First-principles data

formula & symmetry & system & functional & atomic volume [Å3/atom] & measured \\
\hline
CsAu4Bi12 & Im-3 & - & r2SCAN+rVV10 & 31 & - \\
LiPt2Te3 & P-3m1 & - & r2SCAN+rVV10 & 25 & - \\
YIn & R3m & nonmagnetic calculation & DFT-r2SCAN & 27 & YIn (Pm-3m): volume 27.65 Å³/atom (diffraction) \\
Ba3(AsO4)2 & R-3m & - & DFT-HSE06 & 16 & volume 15.63 Å³/atom (diffraction) \\
Be & P63/mmc & - & DFT-r2SCAN & 8 & volume 8.11 Å³/atom (diffraction) \\
Na2CeO3 & C2/c & - & DFT-r2SCAN & 14 & - \\
Na2CuIn2 & R-3m & - & DFT-r2SCAN & 21 & - \\
ScZr2N3 & Immm & - & r2SCAN+rVV10 & 12 & - \\
calcite-type MgCO3 & - & - & r2SCAN+U & 9 & volume 9.32 Å³/atom (diffraction) \\
TiTaSe4 & P2/m & - & r2SCAN+D4 & 22 & - \\
HfTe5 & Cmcm & - & r2SCAN+D4 & 34 & volume 32.95 Å³/atom (diffraction) \\
CdIn2Ga2P4Se & R3m & - & r2SCAN+rVV10 & 24 & - \\
TlPd3O4 & Fm-3m & - & DFT-r2SCAN & 14 & - \\
Mg4Ti5NbO16 & P1 & - & DFT-r2SCAN & 11 & - \\
YRh6Sb4 & P-6m2 & - & DFT-r2SCAN & 18 & - \\
RuGa31Sb24As8 & Cm & - & r2SCAN+rVV10 & 27 & - \\
CaMnF6 & R-3 & - & r2SCAN+U & 14 & - \\
LaZn3Ge & Cmcm & - & DFT-r2SCAN & 19 & - \\
Rb3SmF6 & P21/c & - & r2SCAN+rVV10 & 21 & - \\
InAsSe & P21/m & - & r2SCAN+rVV10 & 26 & - \\
Hf3B2 & P4/mbm & - & DFT-r2SCAN & 15 & - \\
ScHf2Sb & Cmcm & - & r2SCAN+rVV10 & 23 & - \\
Mg3AuAl3Ge2 & P-62m & - & DFT-r2SCAN & 18 & - \\
Nd3Pt4Zn4 & Immm & - & DFT-r2SCAN & 20 & - \\
AuAlS2 & I-42d & - & DFT-r2SCAN & 21 & - \\
CoCr8Hf7F48 & P-1 & - & r2SCAN+U & 15 & - \\
Mn2Fe3Al3 & Cm & nonmagnetic calculation & DFT-r2SCAN & 12 & - \\
BiZrO4 & P2/c & - & DFT-r2SCAN & 14 & - \\
Rb3AuPb4 & Pmmn & - & DFT-r2SCAN & 42 & - \\
CoNiSi4 & P4/mmm & - & DFT-PBEsol & 13 & - \\
Y5Si4 & Cmce & - & DFT-r2SCAN & 24 & - \\
CdPd3O4 & Pm-3n & - & DFT-r2SCAN & 12 & volume 11.83 Å³/atom (diffraction) \\